DFT results

* SnC2O6 (C2): HSE06@PBE calculated direct band gap 5.202 eV
* SnGe₂N₄ (Imma, #74), biaxially strained by -2% in the (001) plane: PBEsol a-axis length 5.889 angstrom, unit cell dimension b 5.929 angstrom, c 8.648 angstrom, ρ_calc 7.038 g/cm3, average nearest-neighbor distance 1.946 angstrom, shortest N nearest-neighbour distance 1.872 angstrom
* Re2Se3Te (Pmn21): TPSS (remark: doubtful: it includes the strain energy of another functional's geometry) formation enthalpy 0.02 eV atom⁻¹
* Li₂NbBiO₆ (R-3, #148), biaxially strained by +1.5% in the (0001) plane: r2SCAN calculated direct band gap 1.636 eV
* IrCo2Ga3 (P4/mmm), at 6 GPa: PBE magnetization M 0.09 μB/atom
* WTe₂, free-standing 2D crystal: PET-OMat-S (machine-learned potential) formation enthalpy -0.09 eV atom⁻¹
* rhombohedral perovskite CsGeI₃, biaxially strained by +1% in the (11-20) plane: PBEsol calculated direct band gap 0.808 eV; vs experiment: unstrained CsGeI3 (R3m): band gap = 1.6 eV
* NbW₂S₆, free-standing 2D crystal, uniaxial Δa/a0 = +2.4%, with a the shortest lattice vector: LDA work function 6.03 eV
* hcp Pd (P63/mmc): GFN1-xTB (tight binding) (remark: without LO-TO splitting) highest Γ-point phonon frequency 182 cm^-1
* TiNbO₄ (P-4m2, #115): r2SCAN magnetization M 0.17 μB/atom
* HfNbTi₂Si₄ (Pmmm, #47), biaxially strained by -1.6% in the (100) plane: PBEsol density of states within about 0.2 eV of the Fermi energy 0.570 states/eV per atom, strain energy per atom 5.489 meV per atom, average in-plane normal stress (+ tensile, − compressive) -3.492 GPa
* AgGaSSe (R3m, #160): PBE+D3(BJ) density of states within about 0.2 eV of the Fermi energy 0.824 states/eV per atom, average Fermi velocity 3.547 10⁵ m/s
* RbGeI₃ (Pm-3m, #221), pressure: 2 GPa: r2SCAN cell volume per atom 38.5 Å^3/atom; vs experiment: RbGeI3 (Pm-3m) at ambient pressure: volume = 43.07 Å³/atom (diffraction)
* HfNbS₄, free-standing 2D crystal: WC calculated band gap Eg 0.00 eV
* L12 Pd₃Pt: rev-vdW-DF2 density of states within about 0.2 eV of the Fermi energy 1.877 states/eV per atom, Hill shear modulus 50.95 GPa, Young's modulus E in the Hill approximation 141.3 GPa, elastic tensor component C11 244.8 GPa, elastic tensor component C12 188.4 GPa, elastic tensor component C44 75.63 GPa
* SnGeS₂ (Pmc2₁, #26): HSE06@PBE calculated band gap Eg 1.44 eV
* AlGa₃P₄ (P-43m, #215), at the lattice parameters of AlIn₃P₄: PBEsol conduction-band effective mass 0.06 m_e
* PbFCl-type LaOI: PBEsol+SOC (remark: doubtful: it relaxed to a cell whose proportions differ from the given one's by over 8%) Hill shear modulus 18.09 GPa, Young's modulus E in the Hill approximation 43.08 GPa, elastic tensor component C11 103.3 GPa, elastic tensor component C12 21.90 GPa, elastic tensor component C13 9.70 GPa, elastic tensor component C33 13.08 GPa
* PbSiSb₂ (R3m, #160), pressure: 2 GPa: LDA density of states within about 0.2 eV of the Fermi energy 0.357 states/eV per atom
* CsVI3 (P63/mmc), spins ferromagnetic: PBEsol formation enthalpy -1.08 eV atom⁻¹
* 1T-HfSe₂ (P-3m1, #164), biaxially strained by +1.5% in the (0001) plane: PBE+D3(BJ) (remark: without LO-TO splitting) highest Γ-point phonon frequency 213 cm^-1
* WMoTe₄, free-standing 2D crystal: PBE work function 4.49 eV
* Co₃RuSi₈ (Cmmm, #65), pressure: 4 GPa: GFN1-xTB (tight binding) cell volume per atom 14.0 Å^3/atom
* Ti2N2O (Cmc21): PBE elastic-constant Debye temperature TD 427.0 K
* InGa₄As₂Sb₃ (R3m, #160): PET-OMat-S (machine-learned potential) lowest zone-center optical phonon frequency (negative if imaginary) 31.49 cm^-1
* BaCaTi₂O₆ (P4/mmm, #123), biaxially strained by +1.5% in the (110) plane: r2SCAN a-axis length 3.943 angstrom, c 7.966 angstrom, ρ_calc 4.951 g/cm3, average nearest-neighbor distance 2.119 angstrom, shortest O nearest-neighbour distance 1.921 angstrom, d_max from O to its first coordination shell 2.062 angstrom
* BiTaSe₄ (Cm, #8): PET-OMat-S (machine-learned potential) lowest zone-center optical phonon frequency (negative if imaginary) 32.14 cm^-1
* Al₂BN₃ (P3m1, #156), pressure: 4 GPa: PBE harmonic average of the effective mass of holes over crystal directions 0.845 m_e
* W3MoS2Se6 (P3m1), +2.4% uniaxial strain along [11-20], other dimensions held: HSE06@PBE calculated band gap Eg 1.08 eV
* Ba₂HfPbO₆ (P4/mmm, #123): PET-OMAD-S (machine-learned potential) cell volume per atom 15.0 Å^3/atom
* cubic perovskite CaHfO₃ (Pm-3m, #221): PBE (remark: without LO-TO splitting) highest Γ-point phonon frequency 611 cm^-1
* TiTa₂Nb₂N₅ (I4/mmm, #139): PET-OMAD-S (machine-learned potential) lowest zone-center optical phonon frequency (negative if imaginary) 80.69 cm^-1